First-principles data

* antiperovskite Er3AlC, (221) facet: r²SCAN surface energy 1.58 J/m2
* SrMg3SiN4 (No. 88): r²SCAN aa component of the lattice thermal conductivity tensor at room temperature (BTE with r2SCAN force constants) 3.50 W m⁻¹ K⁻¹, phonon thermal conductivity along b at room temperature from r²SCAN Boltzmann transport calculations 3.50 W m⁻¹ K⁻¹, κL along c at room temperature (r2SCAN-BTE) 3.64 W m⁻¹ K⁻¹, phonon mean free path at 50% cumulative lattice thermal conductivity at room temperature (BTE, r2SCAN) 49.5 nm, r2SCAN-BTE orientationally averaged lattice thermal conductivity at room temperature in the isotopically pure limit 3.58 W m⁻¹ K⁻¹, fractional four-phonon contribution to the inverse lifetime of heat-carrying phonons at room temperature from Boltzmann transport theory at the r2SCAN level 7.5 %
* HgBeTe2 (I-42d): AMSET without the carriers' screening of phonons (r²SCAN's bands fitted to HSE06's, with spin-orbit coupling) electron mobility at 600 K (AMSET) 34 cm²/Vs, (S²σ)_max (n-type, T = 600 K, AMSET) 25.8 μW/(cm K²), n-type Seebeck coefficient S (10¹⁹ cm⁻³, 600 K, AMSET) -405 μV K⁻¹, zT_max (n-type, 600 K, assumed κ_lat) 0.87, AMSET-calculated n-type mobility at 600 K along the axis with the second-highest mobility 47 cm²/Vs, electron POP scattering rate at 600 K (undoped crystal) 132.4 per ps
* SrMg2P2 (P-3m1): r²SCAN bulk modulus 58 GPa
* CaZn2Ge2 (No. 139): r²SCAN+rVV10 formation enthalpy -0.38 eV/atom
* CdI2-type SiS2 (P-3m1): Boltzmann equation in r²SCAN+rVV10 relative coherence contribution to the lattice thermal conductivity at room temperature (BTE, r2SCAN) 1.00 %, lattice thermal conductivity anisotropy ratio κ_max/κ_min at room temperature (BTE, r2SCAN) 12.25, smallest principal value of the lattice thermal conductivity tensor at room temperature from the Boltzmann transport equation with r²SCAN 2.90 W m⁻¹ K⁻¹, average phonon broadening relative to mode frequency at room temperature from the BTE with the r2SCAN functional 1.00 %, Tr(κL)/3 at room temperature from DFT (r2SCAN) and the Boltzmann transport equation 24.65 W m⁻¹ K⁻¹
* BaPd2In3 (No. 191): r²SCAN photon-energy span of the hyperbolic band 0.00 eV, C*ab 11, L* colour parameter 80, CIE a* 3, colour coordinate b* 10, lowest plasma energy ħω_p over all polarisations 5.33 eV
* Tb2Co3Ge5 (No. 72): r²SCAN formation enthalpy -0.55 eV/atom
* Pd5ZnS (No. 123): r²SCAN with the coupling to phonons electronic heat capacity coefficient calculated with r2SCAN, after any correction for spin-orbit interaction 7.10 mJ/(mol K²)
* Mg3MoO6 (R3): r²SCANh computed min. direct gap 3.84 eV, computed band gap in the presence of spin-orbit coupling 3.66 eV, crystallographic density Dx 4.24 g/cm3, decomposition energy ΔEd (compound minus competing phases) 48 meV/atom
* Mg2HgSe3 (Imm2): r²SCAN+rVV10 mean atomic volume 26.9 Å3/atom
* Gd3YO6 (No. 206): r²SCAN net spin moment 0.00 Bohr magnetons per atom
* FeB (iron monoboride) (No. 63): r²SCAN mean atomic volume 8.1 Å3/atom [measured: FeB (Pnma): volume = 8.23 Å³/atom (300 K, diffraction)]
* Na2GeS3 (No. 2): r²SCAN+rVV10 mean atomic volume 22.2 Å3/atom
* Zr3Co2In3 (P-62m): r²SCAN+DMFT at 600 K with a fixed double counting visible light transmittance of a 10 nm metal film (DMFT) 21 %, paramagnetic gap from the DMFT optics calculation 0.0 eV, DMFT optical spectral weight below 0.5 eV relative to band theory 94 %, α_DMFT(λ = 5000 nm) 25.7 per μm, R(5000 nm) from DMFT 82 %, DMFT solar absorptance of a flat surface 43.2 %
* Y4CoGa3 (Pmm2): r²SCAN modulus of elasticity in shear 35 GPa, elastic modulus 90 GPa
* Pb (lead) (No. 225), spin-orbit: if heavy: Eliashberg theory (on r²SCAN's linear response, with PBEsol's spin-orbit correction) r2SCAN superconducting coherence length in the clean limit, including any spin-orbit correction 44 nm, relative spread of the superconducting gap over the Fermi surface (r2SCAN, with any SOC correction) 20 %, λep⟨(ħω)²⟩ in r²SCAN, including any correction for spin–orbit coupling 52 meV²
* Cs2Te2 (No. 55), (031) facet: r²SCAN surface energy 0.19 J/m2
* CaCu9Ga4 (No. 140): r²SCAN bulk modulus 117 GPa
* Cu13Al3 (No. 38): r²SCAN mean atomic volume 12.0 Å3/atom
* Ca2InN (Cmcm), (001) surface: r²SCAN surface energy 0.69 J/m2
* ordered HgSn0.5Ge0.5As2 (No. 82): r²SCAN (remark: only rough, in a semimetal) ratio of the second-largest to the largest principal plasma energy 0.82
* wolframite-type indium tantalate: HSE computed min. direct gap 5.50 eV, computed band gap in the presence of spin-orbit coupling 5.32 eV
* Ga2BiSb (No. 122): r²SCAN+rVV10 (remark: without scattering by electrons) aa component of the lattice thermal conductivity tensor at room temperature (BTE with r2SCAN force constants) 14.30 W m⁻¹ K⁻¹, phonon thermal conductivity along b at room temperature from r²SCAN Boltzmann transport calculations 14.30 W m⁻¹ K⁻¹, κL along c at room temperature (r2SCAN-BTE) 12.31 W m⁻¹ K⁻¹, r2SCAN-BTE orientationally averaged lattice thermal conductivity at room temperature in the isotopically pure limit 13.78 W m⁻¹ K⁻¹, max. principal κL (300 K, BTE, r2SCAN) 14.30 W m⁻¹ K⁻¹